formula; space group; system; theory; shear modulus of elasticity [GPa]; E [GPa]; observed
ScIrSi; Pnma; -; r²SCAN; 98; 249; -
B2 HfOs; -; -; r²SCAN; 131; 331; -
B2Co3Zr; P6/mmm; without spin polarization; r²SCAN; 153; 386; -
L21 Au2InY; -; -; r²SCAN; 23; 63; -
LuZnSn; P63/mmc; -; r²SCAN; 47.1; 116; -
LuAgS2; R-3m; -; r²SCAN; 15.6; 43.7; -
PrAlSi; I41md; no spin; PBE; 60; 144; -
As3PbTa4; Pmm2; -; r²SCAN; 61; 162; -
Hg5Pt3Rb; P6/mmm; -; r²SCAN; 26; 70; -
BNbOsW; Cmc2_1; -; r²SCAN; 164; 419; -
AlReSi; P4/mmm; -; r²SCAN; 179.1; 426; -
MgN4SSm2; P4/nmm; -; r2SCAN+rVV10; 28.6; 70; -
ordered Sr0.75Ca0.25O; Pm-3m; -; r²SCAN; 64; 157; -
NiAs-type vanadium monosulfide; P6_3/mmc; -; PBE; 123; 295; -
Ni2Ga3Bi; P-3m1; no spin; r²SCAN; 26; 68; -
Heusler ScPd2In; Fm-3m; -; PBE; 40; 107; -
Co4Mn4N; I4/mmm; -; r²SCAN; 103; 257; -
YAl2Si2; P-3m1; -; r²SCAN; 47; 118; -
α-gadolinium sesquisulfide; -; -; r2SCAN+rVV10; 43; 110; -
CuPbSc; F-43m; -; r²SCAN; 53; 131; -
B2Fe2Y; I4/mmm; -; r²SCAN; 87; 217; -
SiYZn; P6_3/mmc; -; r²SCAN; 67; 161; -
MgCO3 (magnesium carbonate); P6_3/mmc; -; r2SCAN+rVV10; 28.5; 79; "MgCO3 (R-3c): shear modulus 68 GPa (Voigt-Reuss-Hill average of ultrasonic constants); MgCO3 (magnesite, R-3c): Young's modulus 169.7 GPa"
LaAsO4; I41/amd; -; r²SCAN; 37; 99; -